We ran DFT (r2SCAN) on GeSn2Te3 (#164) (under uniaxial strain of +1% in the [0001] direction) and found that its cell volume per atom is 30.4 Å³/atom. We ran PBE+D3 on BiInGa2O6 (R-3) (R-3 order with 100% unlike pairs) and found that its cell volume per atom is 12.4 Å³/atom. We ran DFT (PBE) on tantala (#65) (-1.5% equibiaxial strain in (001)) and found that its cell volume per atom is 13.7 Å³/atom. In experiments on unstrained Ta2O5 (Pmmm), the volume is 12.73 Å³/atom (diffraction). When Al3BN4 (#215) is calculated with PBEsol+D3, the cell volume per atom is 9.2 Å³/atom. When tetragonal SiS2 (I-42d) (+1.5% biaxial strain in the (001) plane) is calculated with DFT (PBEsol), the cell volume per atom is 21.9 Å³/atom. Experimentally, unstrained SiS2 (I-42d) has a volume of 21.34 Å³/atom (diffraction). When sodium metaborate (#38) is calculated with DFT (PBE), the cell volume per atom is 11.5 Å³/atom. In the lab, NaBO2 (R-3c) shows a volume of 11.08 Å³/atom (diffraction). When NaLi2CuO2 (I4mm) is calculated with AM05, the cell volume per atom is 11.9 Å³/atom. We ran DFT (PBEsol) on CCaFKO3 (#187) (-2.4% equibiaxial strain in (0001)) and found that its cell volume per atom is 13.7 Å³/atom. Experiment gives unstrained CCaFKO3 (P-6m2) a volume of 14.34 Å³/atom (295 K, diffraction). When CsTlF3 (Fm-3m) is calculated with DFT (PBEsol), the cell volume per atom is 21.6 Å³/atom. We ran vdW-DF-cx on InNi2Sn (#225) and found that its cell volume per atom is 15.3 Å³/atom. We ran DFT (PBEsol) on AsGa3P2 (#44) and found that its cell volume per atom is 20.9 Å³/atom. When TiNbRu2 (P4/mmm) (-1.5% uniaxial strain along [110]) is calculated with PET-OMat-S (machine-learned potential), the cell volume per atom is 15.3 Å³/atom.